Simulation summary

Formula	Space group	Case	Theory	Result	measured
ScAl3N4	Amm2	-	DD-r²SCANH	calculated smallest direct gap 4.996 eV	-
PbMgSnSe3	Imm2, no. 44	-	HISS	calculated smallest direct gap 1.382 eV; hole mass (harmonic mean over directions) 0.275 m_e	-
Zn2Ge2P2SbAs	P1	+1.6% biaxial strain in the (001) plane	DD-RSH-CAM+SOC	calculated smallest direct gap 0.952 eV	-
orthorhombic cadmium stannate	-	-2.4% equibiaxial strain in (100)	hybrid DFT (HSE06)	calculated smallest direct gap 2.196 eV; energy relative to the unstrained cell 11.75 meV/atom; mean in-plane stress, positive in tension -6.374 GPa	-
CsLi2As	R-3m, no. 166	-	GW (G0W0@r²SCAN)	calculated smallest direct gap 1.568 eV	-
CsYHgBr6	P312, no. 149	-	DFT (r2SCAN)	calculated smallest direct gap 2.672 eV	-
AlBN2	Pmc2_1, no. 26	-1% equibiaxial strain in (001)	r²SCANh	calculated smallest direct gap 6.154 eV	-
ordered Ga0.5Al0.5N	P4/nmm, no. 129	strained +3% in shear between [110] and [001]	hybrid DFT (HSE06)	calculated smallest direct gap 3.503 eV	-
BaSr2Al4O9	R-3m	-	hybrid DFT (HSE06)	calculated smallest direct gap 5.231 eV	-
MgZn2O3	I4/mmm, no. 139	-1.6% equibiaxial strain in (001)	DFT-LDA	calculated smallest direct gap 2.805 eV	MgZn2O3 (alloy, P63mc): band gap = 3.99 eV (film, optical transmission)
ordered PbSnSeS0.5Te0.5	Cm, no. 8	-	DFT (r2SCAN)	calculated smallest direct gap 0.481 eV	-
ordered Mg0.2Hg0.4Zn0.4Se	I-4m2, no. 119	-	DFT (PBEsol)	calculated smallest direct gap 0.373 eV	-